Benchmark for Cu3VO4 (I-42m)

Band gap: calculated: PBEsol with ACBN0's U's 1.47 eV; HSE06+D3(BJ) 1.80 eV; r²SCAN 0.43 eV; mBJ 0.72 eV; DD-r²SCANH with spin-orbit coupling 1.32 eV; LDA 0.15 eV; DD-RSH-CAM with spin-orbit coupling 2.37 eV; PBEsol+DMFT 0.35 eV; HSE 1.81 eV; PBE0 2.53 eV; GLLB-SC 1.60 eV; GGA-PBEsol 0.11 eV; GGA-PBE 0.11 eV; r²SCAN+D3(BJ)-ATM 0.43 eV | experiment: 1.17 eV (optical gap, roughly, at an unstated temperature, by diffuse reflectance, on a powder)